We ran r²SCAN on BaPbZrSnO6 (P4mm) and found that its calculated minimum vertical band gap is 3.065 eV.
When RbOs2S6 (Fd-3m) is calculated with MACE-MPA-0 (machine-learned potential) (remark: without LO-TO splitting), the ω_max(Γ) is 373 cm⁻¹.
When the scandium yttrium aluminum nitride ScYAl2N4 (Pm) is calculated with GGA-PBEsol, the average Y-site bond length (4 nearest neighbors) is 2.183 Å.
When Al3PAs2 (Cm) is calculated with PET-OMAD-S (machine-learned potential), the G_VRH is 37.60 GPa, the E_VRH is 96.10 GPa, the highest Γ-point phonon frequency of the simulation cell is 408.9 cm⁻¹, the total-energy difference E − E(ordered Imm2) is 1.859 meV atom⁻¹, the Poisson's ratio (Voigt–Reuss–Hill average) is 0.278 and the theoretical Vickers hardness (Hv, empirical model) is 5.678 GPa.
We ran GGA-PBEsol on Al4HfNbC5 (R3m) and found that its average volume per atom is 11 Å³/atom.
We ran PBE+D3(BJ) on ordered In0.5Ga0.5Se0.75Te0.25 (Cm) and found that its average volume per atom is 28 Å³/atom.
We ran optB88-vdW on Ti3SiO8 (C2/m) and found that its calculated minimum vertical band gap is 1.495 eV.
When the zinc palladium oxide ZnPdO2 (Pmna) ((010) biaxial strain, ε = +2%) is calculated with GGA-PBE, the d_max from Zn to its first coordination shell is 2.054 Å and the out-of-plane strain normal to (010) is -3.178 %.
When the magnesium zinc telluride MgZn5Te6 (Cm) is calculated with GGA-PBE, the calculated band-gap energy is 1.2 eV.
We ran GGA-PBEsol on the Ta-Ni compound TaNi (P4/nmm) (under an applied pressure of 7.5 GPa) and found that its unit cell dimension a is 3.095 Å, its unit-cell edge length c is 5.699 Å, its density is 14.58 g/cm³, its mean nearest-neighbour distance is 2.540 Å and its average Ta-site bond length (14 nearest neighbors) is 2.830 Å.
When HfPtS2Se2 (P3m1) (uniaxially strained by -1% along [1-100]) is calculated with r²SCAN+D3(BJ), the average volume per atom is 22 Å³/atom.
We ran GGA-PBEsol on the lead tin titanium oxide Pb3Sn2TiO9 (Pm) ((001) biaxial strain, ε = +0.8%) (remark: doubtful) and found that its hole effective mass (harmonic mean over directions) is 0.795 mₑ.
We ran SCAN on the potassium bismuth hafnium oxide KBiHf2O6 (Pmm2) (uniaxially strained by +3% along [010]) and found that its strain energy is 7.664 meV atom⁻¹ and its tension-positive uniaxial stress is 5.805 GPa.
We ran HSE on B1 scandium mononitride and found that its calculated band-gap energy is 0.9 eV. Experimentally, it has a band gap of 0.9 eV.
We ran GGA-PBE on PbAs2S4 (Pnma) ((010) biaxial strain, ε = +1.5%) and found that its d_max from S to its first coordination shell is 2.516 Å and its out-of-plane strain normal to (010) is -0.333 %.
When wadsleyite (Mg2SiO4) (Imma) (-1% uniaxial strain along [001]) is calculated with GGA-PBEsol, the unit cell dimension a is 5.726 Å, the length of lattice vector b is 11.49 Å, the unit-cell edge length c is 8.179 Å, the density is 3.474 g/cm³, the mean nearest-neighbour distance is 1.786 Å and the shortest Mg nearest-neighbour distance is 2.020 Å. Measurements on Mg2SiO4 (Imma) find a = 5.7, b = 11.438, c = 8.257 Å (diffraction, on the paper's own axes). Measurements on Mg2SiO4 (wadsleyite (β spinel), Imma) find a density of 3473 kg/m³ (290 K, high-pressure phase, value at zero pressure).
We ran GGA-PBEsol on the Co-Pt-Ni compound Co6PtNi (P-6m2) and found that its average volume per atom is 11 Å³/atom.
When ordered KAg4Te1.5Se1.5 (Pmm2) is calculated with GGA-PBEsol, the density of electronic states g(E) within roughly 0.4 eV on either side of the Fermi level is 0.339 states/eV per atom.
We ran HSE06@PBE on the tin strontium hafnium oxide SnSrHf2O6 (P4/mmm) and found that its calculated minimum vertical band gap is 3.936 eV.
When L12 Fe3Pd (Pm-3m) is calculated with GGA-PBE, the magnetic moment is 2.1 μ_B/atom.
We ran PBEsol+D3(BJ) on a 2D form of CdGeSe3 (remark: doubtful) and found that its work function Φ is 6.1 eV.
We ran MACE-MPA-0 (machine-learned potential) on MgGeZn2O4 (Pm) and found that its lowest Γ-point phonon frequency excluding acoustic modes (imaginary reported as negative) is 66.60 cm⁻¹.
When the cesium silver tantalum sulfide Cs2AgTaS4 (Fddd) (uniaxially strained by +3% along [100], zero transverse strain) is calculated with AM05, the hole effective mass (harmonic mean over directions) is 1.710 mₑ, the strain energy is 4.886 meV atom⁻¹ and the tension-positive uniaxial stress is 1.515 GPa.
When the lanthanum manganese iridium germanide La2Mn3Ir3Ge4 (P2/m) ((001) biaxial strain, ε = +1.5%) is calculated with MACE-MPA-0 (machine-learned potential), the strain energy is 4.229 meV atom⁻¹ and the mean biaxial stress (tension positive) is 2.459 GPa.
We ran GGA-PBEsol on VCoSi (F-43m) (-3% biaxial strain in the (001) plane, other dimensions held) (remark: doubtful) and found that its static dielectric constant κ is 40.
We ran RPBE on platinum (Pt) and found that its density of electronic states g(E) within roughly 0.2 eV on either side of the Fermi level is 1.772 states/eV per atom and its average band velocity magnitude at EF is 4.305 10⁵ m/s.
When the cobalt nickel silicide Co3NiSi8 (Cmmm) (uniaxially strained by +1.5% along [100]) is calculated with GGA-PBE, the d_max from Co to its first coordination shell is 2.339 Å and the ⟨ε⊥⟩ is -0.440 %.
We ran LAK on GST124 (GeSb2Te4) (R3m) (remark: doubtful: it includes the strain energy of another functional's geometry) and found that its energy difference ΔE with respect to the R-3m phase is -133.2 meV atom⁻¹.
We ran GGA-PBEsol on the manganese tin carbide Mn3SnC (Pm-3m) (ε_biax = +2.4% in the (111) plane, all other strains zero) and found that its mean nearest-neighbour distance is 2.109 Å, its shortest Mn nearest-neighbour distance is 1.952 Å and its d_max from Mn to its first coordination shell is 1.952 Å.
We ran PET-OMAD-S (machine-learned potential) on ordered Mg0.2Cd0.4Zn0.4Te (Imm2) ((001) biaxial strain, ε = -1%) and found that its strain energy is 0.894 meV atom⁻¹ and its mean biaxial stress (tension positive) is -0.460 GPa.
We ran GGA-PBEsol on Ga2YBN4 (Cm) and found that its hole effective mass (harmonic mean over directions) is 1.408 mₑ.
We ran MACE-MPA-0 (machine-learned potential) on Hf8O13 (R-3) and found that its lowest Γ-point phonon frequency excluding acoustic modes (imaginary reported as negative) is -91.80 cm⁻¹.